DFT results

triclinic PbS2Sn (P1, No. 1), germanium at the tin position (site 3 of 3), 1/6 substitution
functional: PBEsol
a-axis length: 4.116 Å
unit cell dimension b: 7.113 Å
c-axis lattice parameter: 10.84 Å
average distance from the dopant site to its 6 nearest neighbors: 2.795 Å
ΔV_atom/V_atom: -0.328 %

cubic CmO2 (Fm-3m, No. 225), (110) face, 9.5-Å-thick slab
functional: PBEsol
maximum site-projected spin moment: 5.724 Bohr magnetons

hexagonal IrV3Zr2 (P63/mmc, No. 194), (10-10) face, 8.9-Å-thick slab
functional: r²SCAN
avg. NN distance r_NN: 2.607 Å
separation of the film's two opposite outermost atomic planes: 7.312 Å
shortest interatomic distance: 2.362 Å

InGa5Al2As8 (R3m), Si substituting for Al (site 1 of 2), 1 in 6
functional: PBEsol
remark: doubtful: it relaxed to a cell whose proportions differ from the given one's by over 8%
substitutional energy: 1.54 eV

monoclinic ordered Ga0.4Al0.6P (C2, No. 5), (100) face, 17.3-Å-thick slab
functional: HSE06
computed E_g^dir: 1.687 eV

orthorhombic Ag2O2Pd (Immm, No. 71), (010) face, 6.7-Å-thick slab
functional: LAK
remark: doubtful: it includes the strain energy of another functional's geometry
surface energy σ: 0.78 J m-2

monoclinic Al3GaS2Se3 (Cm, No. 8)
functional: MACE-MPA-0 (machine-learned potential)
bulk modulus: 46 GPa

rhombohedral Al4CoIr2La (R-3m, No. 166), neutral aluminum vacancy (13-fold site), 32-atom simulation cell, with respect to the elemental phases
functional: PBEsol
defect formation energy: 3.69 eV

rhombohedral ordered BaSe0.5Te0.5 (R-3m, No. 166), (11-20) face, 19.0-Å-thick slab
functional: LDA
ionization potential (IP): 4.17 eV

VPd6Cu2 (C2/m)
functional: PBEsol
volume: 13.7 Å³/atom

PdCu2Sn2 (P-6m2), Pt substituting for Pd, 1 in 6
functional: HISS
density of states N(E) averaged over approximately E_F ± 0.4 eV: 0.224 states/eV per atom

monoclinic Ba2In2O5 (barium indate) (C2/c, No. 15), germanium at the indium position, 1/8 substitution
functional: HSE06
computed widest DOS gap near the Fermi level E_F: 1.739 eV
computed gap between the highest occupied and lowest unoccupied levels: 0.000 eV
experiment: Ba2In2O5 (Ima2): optical gap = 2.94 eV (at an unstated temperature, by diffuse reflectance spectroscopy, on a polycrystal)

monoclinic Ba2PdPt (P21/m, No. 11), (100) face, 5.7-Å-thick slab
functional: TM
remark: doubtful: it includes the strain energy of another functional's geometry
surface energy σ: 0.47 J m-2

tetragonal La2SbTe3 (P4/nmm, No. 129)
functional: LDA
remark: doubtful: it includes the strain energy of another functional's geometry
enthalpy of formation: -1.35 eV atom⁻¹

tetragonal La4Pt4Sr (I4/m, No. 87)
functional: PBEsol
remark: without LO-TO splitting
ω_max(Γ): 127 cm^-1

L12 TiIr3 (Pm-3m), As substituting for Ir, 1 in 24
functional: HSE06
density of states N(E) averaged over approximately E_F ± 0.4 eV: 0.376 states/eV per atom